[HSE06] Y4AgAl3 (Pmmm): calculated bandgap = 0.00 eV
[HSE06] K6O2Te (P-31m): calculated bandgap = 2.03 eV
[HSE06] ordered RbMg0.5Zn0.5F3 (Fm-3m): calculated bandgap = 8.10 eV
[B1WC] ordered Si0.5Sn0.5 (P-6m2), at 3 GPa: calculated bandgap = 0.92 eV
[LAK] RuCoNiAl3 (P4mm), -1% biaxial strain in the (110) plane: calculated bandgap = 0.00 eV
[r2SCANh] α-SnSe: calculated bandgap = 1.27 eV; vs experimental value: band gap = 0.9 eV (orthorhombic)
[DD-RSH-CAM] PbB2HfO6 (R-3): calculated bandgap = 6.94 eV
[HSE06] SrMgAsH (P3m1): calculated bandgap = 2.32 eV
[HSEsol] monoclinic Ba2BiTaO6, +2% uniaxial strain along [001]: calculated bandgap = 3.35 eV; vs experimental value: Ba2BiTaO6 (R-3): band gap = 3.2 eV (film, 40 nm, optical absorption)
[M08-SO] SrPb5Te6 (C2/m), at 1.5 GPa: calculated bandgap = 3.14 eV
[r2SCAN] NbZr3CN3 (Pmm2): calculated bandgap = 0.00 eV
[HSE06] Ta2Nb2CN (P3m1), +2% biaxial strain in the (0001) plane: calculated bandgap = 0.00 eV
[r2SCAN] CuPS (Pmn21): calculated bandgap = 0.00 eV
[HSE06] Ti2PdN (R3m): calculated bandgap = 0.00 eV
[HSE06] NbAsP (P-1): calculated bandgap = 0.00 eV
[HISS] Pd3Au (I4/mmm), at 8 GPa (remark: doubtful: it relaxed to a cell whose proportions differ from the given one's by over 8%): calculated bandgap = 0.00 eV
[LDA] ordered PbGe0.25Sn0.75 (Cmm2): calculated bandgap = 0.00 eV
[PBEsol] CaLa3Pd2Zn4 (C2): calculated bandgap = 0.00 eV
[HISS+SOC] YHfZr2 (P4/mmm): calculated bandgap = 0.00 eV
[DD-r2SCANH] AgTlSnCl3F3 (P1): calculated bandgap = 6.14 eV
[N12] Pb2HgSSe2 (P3m1): calculated bandgap = 0.53 eV
[OFR2] ZrAl3-type Pd3In (I4/mmm), +1% biaxial strain in the (100) plane: calculated bandgap = 0.00 eV
[rev-vdW-DF2] ZrPt2Se3Te3 (P3m1): calculated bandgap = 0.00 eV
[DD-RSH-CAM] PdIn2F6 (Fm-3m): calculated bandgap = 3.04 eV